Calculated properties

With hybrid DFT (HSE06), we obtain for the (100) surface of SrCu2SiS4 (I-42m) (9.2 Å film) an E_vac − E_CBM of 3.19 eV.
Measurements on YSi2 (P6/mmm) find a volume of 17.71 Å³/atom (diffraction). Calculations on hexagonal YSi2 (#191) with DFT-PBEsol yield a mean atomic volume of 18.6 Å3/atom.
With DFT (r2SCAN), we obtain for Cd5S3Se2 (Immm) a mean atomic volume of 21.4 Å3/atom.
Calculations on a neutral Re-site vacancy (V(Re)) in a sheet of ReOF2 (32-atom cell) with DFT (r2SCAN) yield a thickness d from the bottommost to the topmost atom of 5.071 Å, an average outward displacement of the defect's nearest neighbors of -0.508 Å and a maximum host-atom displacement of 3.291 Å.
With DFT (LDA), we obtain for the monoclinic Mn2Ni4Zn3 (100) surface (#12) (11.2 Å film) (remark: doubtful: it includes the strain energy of another functional's geometry) a surface formation energy of 2.79 J/m².
Calculations on the monoclinic ZnSeF (100) surface (#5) (13.6 Å film) with DFT (r2SCAN) yield a surface formation energy of 0.37 J/m².
Calculations on Sc2ZrCoCu2Al3 (Amm2) with DFT (r2SCAN) yield an E_f of -0.49 eV atom⁻¹.
With rev-vdW-DF2, we obtain for a 2D sheet of monoclinic W2S3Se (#11) (1 layer) (remark: doubtful) an ionization energy of 5.94 eV.